First-principles data

In2Ga2PSbAs2 (C2), at 6 GPa
functional: DFT-PBEsol
volume: 24 Å³/atom

Ba2TiPbO6 (P4/mmm)
functional: DFT-PBEsol
volume: 14 Å³/atom

rock-salt GaN (Fm-3m)
functional: DFT-PBE
volume: 10 Å³/atom
experiment: GaN (P63mc): volume 11.52 Å³/atom (diffraction)

Ga6AlAs6Sb (Cm)
functional: DFT-PBEsol
volume: 24 Å³/atom

9R-barium manganese trioxide
functional: DFT-PBEsol
remark: not the ground state
volume: 13 Å³/atom
experiment: volume 12.93 Å³/atom (diffraction)

SnSi3 (C2)
functional: DFT-PBE
volume: 21 Å³/atom

W3MoO12 (Cm), -2.4% uniaxial strain along [100]
functional: DFT (r2SCAN)
volume: 14 Å³/atom

Ti (titanium) (Fm-3m)
functional: DFT (LDA)
volume: 16 Å³/atom
experiment: Ti (P63/mmc): volume 17.66 Å³/atom (diffraction)

CdZnSn4O10 (Amm2), biaxial ε∥ = +1%, (010) plane
functional: MACE-MPA-0 (machine-learned potential)
volume: 14 Å³/atom

WVO4 (Immm)
functional: DFT-PBEsol
volume: 10 Å³/atom

Sr2TiMnO6 (P4/mmm), biaxial ε∥ = -1.6%, (001) plane
functional: SevenNet-l3i5 (machine-learned potential)
remark: not the ground state
volume: 12 Å³/atom

MgZn2Te3 (Imm2), +2% biaxial strain in the (001) plane
functional: PET-OMAD-S (machine-learned potential)
volume: 30 Å³/atom

AlGaAs2 (F-43m)
functional: GFN1-xTB (tight binding)
volume: 23 Å³/atom

PtCo (C2/m)
functional: MACE-MPA-0 (machine-learned potential)
volume: 13 Å³/atom
experiment: PtCo (P4/mmm): volume 13.34 Å³/atom (diffraction)

Ga3V3N8 (Pm), +3% uniaxial strain along [001]
functional: DFT-PBEsol
volume: 13 Å³/atom

GeScSbTe4 (R3m)
functional: rev-vdW-DF2
volume: 30 Å³/atom

InAl3P2As2 (R3m), 2 GPa
functional: GFN1-xTB (tight binding)
volume: 22 Å³/atom

NbP (niobium monophosphide) (I4_1md)
functional: DFT (LDA)
volume: 15 Å³/atom

GeSi2C2 (Imm2)
functional: rev-vdW-DF2
volume: 14 Å³/atom

CrTiCP (Pm)
functional: PW91
volume: 12 Å³/atom

Be12Ta (I4/mmm), biaxial ε∥ = +1.5%, (100) plane
functional: CHGNet 0.3.0 (machine-learned potential)
volume: 9 Å³/atom

B1 strontium monotelluride
functional: PET-OMat-S (machine-learned potential)
volume: 38 Å³/atom

Mn3Co6Ga2Sn (P-3m1)
functional: CHGNet 0.3.0 (machine-learned potential)
volume: 12 Å³/atom

Ni8GeSi7 (Pm), biaxial ε∥ = +3%, (100) plane
functional: DFT (r2SCAN)
volume: 12 Å³/atom

AlTaO4 (Cmc21), +0.75% biaxial strain in the (001) plane
functional: DFT-PBEsol
volume: 12 Å³/atom
experiment: unstrained AlTaO4 (C2/m): volume 11.73 Å³/atom (diffraction)

MgNb2O5 (Cmcm)
functional: SevenNet-l3i5 (machine-learned potential)
volume: 13 Å³/atom

RuCuAl (F-43m), biaxial ε∥ = -3%, (111) plane
functional: PET-MAD-S 1.6 (machine-learned potential)
volume: 15 Å³/atom

CaGaSiH (P3m1)
functional: PBE+D3
volume: 17 Å³/atom
experiment: volume 17.26 Å³/atom (diffraction)

Si6CGe5 (P3m1), biaxial ε∥ = +1.6%, (0001) plane
functional: DFT-PBE
volume: 21 Å³/atom

magnesite (MgCO3) (R-3c)
functional: revPBE
volume: 10 Å³/atom
experiment: volume 9.32 Å³/atom (diffraction)

W4Mo2Ir3Ag3 (Pm), biaxial ε∥ = -3%, (001) plane
functional: rSCAN
volume: 15 Å³/atom

Cu5F3Cl2 (R-3m), 3 GPa
functional: DFT (r2SCAN)
volume: 12 Å³/atom